Compound & Symmetry & System & Theory & Remark & Result & experimental value \\
\hline
tetragonal zinc aluminum selenide (ZnAl$_2$Se$_4$) & I-42m & (101) facet, 4.9 Å thick film & sX-LDA & - & computed band gap 1.76 eV & bulk ZnAl2Se4 (I-4): band gap = 3.52 eV (13 K, optical energy gap) \\
orthorhombic MgHgS$_2$ & Pmn2$_1$ & - & r2SCAN meta-GGA & doubtful & hole mass (harmonic mean over directions) 0.687 m_e & - \\